Calculated properties

[DFT (r2SCAN)] GdMg (P4/mmm): shear modulus = 24.6 GPa, Young's modulus = 61.6 GPa, Poisson's ratio (μ) = 0.25, crystal density = 5.33 g/cm³, K = 40.9 GPa, A^U = 2.3; vs measured: GdMg (CsCl type, Pm-3m): density 5.442 g/cm³ (powder, 302 K, X-ray diffraction)
[r2SCAN+rVV10] C16H20S2Si2 (P2_1/c): shear modulus = 5.9 GPa, Young's modulus = 14.9 GPa, Poisson's ratio (μ) = 0.26, crystal density = 1.31 g/cm³, K = 9.4 GPa, A^U = 1.9
[DFT (r2SCAN)] Nb2Cu (Fmmm): shear modulus = 41.9 GPa, Young's modulus = 116 GPa, Poisson's ratio (μ) = 0.38, crystal density = 8.67 g/cm³, K = 155 GPa, A^U = 1.8
[r2SCAN+rVV10] Lu2MnSe4 (Fd-3m): shear modulus = 22.3 GPa, Young's modulus = 59.9 GPa, Poisson's ratio (μ) = 0.34, crystal density = 6.55 g/cm³, K = 62.8 GPa, A^U = 0.51
[DFT (r2SCAN)] Ho2InGe2 (P4/mbm): shear modulus = 33.6 GPa, Young's modulus = 87.8 GPa, Poisson's ratio (μ) = 0.31, crystal density = 8.79 g/cm³, K = 74.3 GPa, A^U = 1.1
[r2SCAN+rVV10] K2Sb2Se3S (P1): shear modulus = 8.1 GPa, Young's modulus = 21.4 GPa, Poisson's ratio (μ) = 0.31, crystal density = 3.91 g/cm³, K = 17.7 GPa, A^U = 6.3
[DFT (r2SCAN)] Ca2Au6Ge3 (P-62m): shear modulus = 17.4 GPa, Young's modulus = 48.8 GPa, Poisson's ratio (μ) = 0.40, crystal density = 10.8 g/cm³, K = 81.2 GPa, A^U = 1.4
[DFT (r2SCAN)] rubidium hydrogen selenate (RbHSeO4) (P1): shear modulus = 10.3 GPa, Young's modulus = 26.3 GPa, Poisson's ratio (μ) = 0.28, crystal density = 3.39 g/cm³, K = 19.6 GPa, A^U = 1.4; vs measured: density 3.38 g/cm³ (III, triclinic, 298 K, X-ray)
[r2SCAN+U] Ba2CrNbO6 (Fm-3m): shear modulus = 110 GPa, Young's modulus = 271 GPa, Poisson's ratio (μ) = 0.23, crystal density = 6.54 g/cm³, K = 170 GPa, A^U = 0.01
[DFT (r2SCAN)] Ti5AlGe3 (P6_3/mcm): shear modulus = 84.1 GPa, Young's modulus = 209 GPa, Poisson's ratio (μ) = 0.24, crystal density = 5.71 g/cm³, K = 135 GPa, A^U = 0.08
[DFT (r2SCAN)] SrPd2SnSi (P4/nmm): shear modulus = 34.0 GPa, Young's modulus = 91.0 GPa, Poisson's ratio (μ) = 0.34, crystal density = 7.20 g/cm³, K = 92.7 GPa, A^U = 0.67
[DFT (r2SCAN)] Pd9GaSn2 (I4mm): shear modulus = 48.6 GPa, Young's modulus = 133 GPa, Poisson's ratio (μ) = 0.37, crystal density = 11.2 g/cm³, K = 169 GPa, A^U = 0.54
[DFT (r2SCAN)] Ca2GaTaO6 (C2/m): shear modulus = 92.9 GPa, Young's modulus = 239 GPa, Poisson's ratio (μ) = 0.29, crystal density = 6.14 g/cm³, K = 185 GPa, A^U = 0.11
[r2SCAN+U] MgNiCo3O8 (R-3m): shear modulus = 63.2 GPa, Young's modulus = 159 GPa, Poisson's ratio (μ) = 0.26, crystal density = 4.72 g/cm³, K = 100 GPa, A^U = 0.95
[DFT (r2SCAN)] Ca6Cr2N6H (R-3): shear modulus = 68.5 GPa, Young's modulus = 165 GPa, Poisson's ratio (μ) = 0.21, crystal density = 3.35 g/cm³, K = 94.5 GPa, A^U = 0.01
[r2SCAN+U] fluorite-type cobalt(II) fluoride: shear modulus = 49.6 GPa, Young's modulus = 133 GPa, Poisson's ratio (μ) = 0.34, crystal density = 5.21 g/cm³, K = 139 GPa, A^U = 2.8; vs measured: CoF2 (P42/mnm): shear modulus 39.2 GPa (single crystal, Voigt-Reuss-Hill average of measured single-crystal constants), density 4.46 g/cm³ (298 K), bulk modulus 102 GPa; CoF2 (rutile, P42/mnm): Poisson's ratio 0.347 (298 K, Hill average from single-crystal elastic constants, ultrasonic pulse)
[DFT (r2SCAN)] Pd3S (Cmcm): shear modulus = 42.4 GPa, Young's modulus = 114 GPa, Poisson's ratio (μ) = 0.35, crystal density = 9.24 g/cm³, K = 107 GPa, A^U = 1.2; vs measured: Pd3S (orthorhombic high-temperature phase, Ama2): density 9.57 g/cm³ (quenched, X-ray)
[DFT (r2SCAN)] Sc2Fe3Ru (R-3m): shear modulus = 68.5 GPa, Young's modulus = 175 GPa, Poisson's ratio (μ) = 0.28, crystal density = 6.55 g/cm³, K = 133 GPa, A^U = 0.21
[DFT (r2SCAN)] Mg3ZnO4 (P-43m): shear modulus = 48.3 GPa, Young's modulus = 129 GPa, Poisson's ratio (μ) = 0.34, crystal density = 3.55 g/cm³, K = 131 GPa, A^U = 2.4
[DFT (r2SCAN)] Hf3Ta3N (Fd-3m): shear modulus = 63.6 GPa, Young's modulus = 170 GPa, Poisson's ratio (μ) = 0.34, crystal density = 14.8 g/cm³, K = 173 GPa, A^U = 0.14
[DFT (r2SCAN)] Pd2AgGa (P4/mmm): shear modulus = 46.0 GPa, Young's modulus = 125 GPa, Poisson's ratio (μ) = 0.36, crystal density = 10.7 g/cm³, K = 145 GPa, A^U = 0.82
[DFT (r2SCAN)] Mg7Au2In (I4/mmm): shear modulus = 28.2 GPa, Young's modulus = 72.3 GPa, Poisson's ratio (μ) = 0.28, crystal density = 5.19 g/cm³, K = 54.9 GPa, A^U = 0.26
[DFT (r2SCAN)] cobalt digermanide (CoGe2) (Cmce): shear modulus = 78.4 GPa, Young's modulus = 199 GPa, Poisson's ratio (μ) = 0.27, crystal density = 8.00 g/cm³, K = 145 GPa, A^U = 0.03; vs measured: CoGe2 (face-centered orthorhombic): density 7.5 g/cm³
[DFT (r2SCAN)] Sr2Ru3O10 (P-1): shear modulus = 28.9 GPa, Young's modulus = 76.9 GPa, Poisson's ratio (μ) = 0.33, crystal density = 5.33 g/cm³, K = 61.8 GPa, A^U = 16
[DFT (r2SCAN)] Sc3ZrO6 (P2_1/m): shear modulus = 94.8 GPa, Young's modulus = 246 GPa, Poisson's ratio (μ) = 0.30, crystal density = 4.83 g/cm³, K = 200 GPa, A^U = 0.28
[DFT (r2SCAN)] La2Rh5B4 (Fmmm): shear modulus = 90.8 GPa, Young's modulus = 234 GPa, Poisson's ratio (μ) = 0.29, crystal density = 8.85 g/cm³, K = 186 GPa, A^U = 0.19
[DFT (r2SCAN)] Ti6CP2 (C2/m): shear modulus = 101 GPa, Young's modulus = 251 GPa, Poisson's ratio (μ) = 0.25, crystal density = 4.73 g/cm³, K = 164 GPa, A^U = 0.22
[r2SCAN+U] Mg2FeO4 (Cmmm): shear modulus = 93.5 GPa, Young's modulus = 228 GPa, Poisson's ratio (μ) = 0.22, crystal density = 3.92 g/cm³, K = 133 GPa, A^U = 0.27
[DFT (r2SCAN)] Ti4AgSi4 (C2/m): shear modulus = 87.1 GPa, Young's modulus = 218 GPa, Poisson's ratio (μ) = 0.25, crystal density = 4.98 g/cm³, K = 147 GPa, A^U = 0.27
[DFT (r2SCAN)] La3IrIn3Si2 (P-62m): shear modulus = 51.3 GPa, Young's modulus = 127 GPa, Poisson's ratio (μ) = 0.24, crystal density = 7.70 g/cm³, K = 80.5 GPa, A^U = 0.26
[DFT (r2SCAN)] SrRuIrAs2 (I-4m2): shear modulus = 36.5 GPa, Young's modulus = 96.7 GPa, Poisson's ratio (μ) = 0.33, crystal density = 8.73 g/cm³, K = 86.2 GPa, A^U = 3.7
[DFT (r2SCAN)] Mg4Rh2SnSi (P-6m2): shear modulus = 50.2 GPa, Young's modulus = 128 GPa, Poisson's ratio (μ) = 0.28, crystal density = 5.18 g/cm³, K = 89.1 GPa, A^U = 0.33